trigonal SiGe (P3̄m1, #164), -1.5% equibiaxial strain in (0001); HSE; theoretical smallest direct gap 0.997 eV; energy relative to the unstrained cell 7.212 meV/atom; mean in-plane stress, positive in tension -3.470 GPa
hexagonal potassium copper telluride (KCuTe) (P6₃/mmc, #194); PET-OMAD-S (machine-learned potential); volume 28 Å³ per atom [measured: volume 28.57 Å³/atom (diffraction)]
rhombohedral COSe (R3m, #160); HSE06+D3 (remark: without LO-TO splitting); highest zone-center phonon frequency 2067 cm⁻¹
orthorhombic tantalum phosphide (TaP) (Cmcm, #63); r²SCAN (remark: without LO-TO splitting); highest zone-center phonon frequency 405 cm⁻¹ [measured: TaP (I41md): highest zone-centre phonon 411 cm⁻¹ (single crystal, Raman at room temperature)]
tetragonal KGaGeS₄ (I4̄, #82); r2SCAN+D3(BJ); formation energy -0.9 eV per atom
trigonal NbTaS₃Te (P3m1, #156); HSE06+D3(BJ); volume 20 Å³ per atom
hexagonal Pd₂Ge (P6̄2m, #189); GGA-PBEsol; density of states within about 0.4 eV of the Fermi level 0.238 states/eV per atom; highest zone-centre vibration of the computed cell 239.6 cm⁻¹
Ta4Pt (Fmmm); HSE (remark: without LO-TO splitting); highest zone-center phonon frequency 175 cm⁻¹
rhombohedral sodium gold hydride (NaAuH₂) (R3̄m, #166); LDA (remark: doubtful: it relaxed to a cell whose proportions differ from the given one's by over 8%); formation energy -0.2 eV per atom
PbTi2SnO6 (Amm2), +3.6% biaxial strain in the (001) plane, other dimensions held; GGA-PBEsol (remark: without LO-TO splitting); highest zone-center phonon frequency 830 cm⁻¹
ZrCo2P2 (P-3m1); HSE; theoretical band gap 0.0 eV
Hf2TiN (Immm); PET-OMat-S (machine-learned potential) (remark: without LO-TO splitting); highest zone-center phonon frequency 614 cm⁻¹
rhombohedral barium lanthanum telluride (BaLaTe₂) (R3̄m, #166), -1% equibiaxial strain in (0001); HSEsol+SOC; density of states within about 0.2 eV of the Fermi level 0.395 states/eV per atom; mean Fermi velocity 6.428 10⁵ m/s; energy relative to the unstrained cell 1.255 meV/atom; mean in-plane stress, positive in tension -0.594 GPa
Ir3Si (I4/mcm); GGA-PBEsol; density of states within about 0.2 eV of the Fermi level 0.553 states/eV per atom
Bi2O2Se (I4/mmm); CAM-B3LYP; theoretical smallest direct gap 4.783 eV
half-Heusler HfIrAs; r²SCAN; density 13.10 g/cm³; mean distance to the nearest neighbour 2.637 Å; lattice constant a 6.091 Å; mean distance from the Hf site to its 4 nearest neighbours 2.637 Å
rhombohedral Cd₄HgSSe₄ (R3m, #160), under biaxial strain of +1.6% in the (0001) plane, other dimensions fixed; LDA; energy relative to the unstrained cell 6.118 meV/atom; mean in-plane stress, positive in tension 2.248 GPa
monoclinic KNa₃H₂O₂Cl₂ (Pm, #6); r2SCAN+D3(BJ) (remark: doubtful); hole mass (harmonic mean over directions) 5.285 m_e
rhombohedral In₂Al₂PAs₃ (R3m, #160), [11̄00]–[112̄0] shear strain: +3.38%; r²SCAN; theoretical band gap 1.1 eV
rhombohedral cesium potassium beryllium arsenide (Cs₂K₂BeAs₂) (R3̄m, #166); GGA-PBEsol; mean electron effective mass 0.27 electron masses
tetragonal BaLu₂Ag₃ intermetallic (P4/mmm, #123); LDA; density of states within about 0.2 eV of the Fermi level 0.633 states/eV per atom
trigonal WMo₃S₆Te₂ (P3m1, #156), +2.4% equibiaxial strain in (0001); r2SCAN+rVV10 (remark: doubtful: the gap is so narrow that the bands may be crossed or inverted); theoretical smallest direct gap 1.099 eV
rhombohedral GeBi₂Te₄ (R3̄m, #166), uniaxial ε_[11̄00] = +1.5%, ε⊥ = 0; GFN1-xTB (tight binding) (remark: without LO-TO splitting); highest zone-center phonon frequency 180 cm⁻¹ [measured: unstrained GeBi2Te4 (R-3m): highest zone-centre phonon 159.8 cm⁻¹ (single crystal, 4 K, Raman scattering)]
tetragonal silver scandium indium sulfide (Ag₂ScInS₄) (I4̄, #82); TASK; mean electron effective mass 0.96 electron masses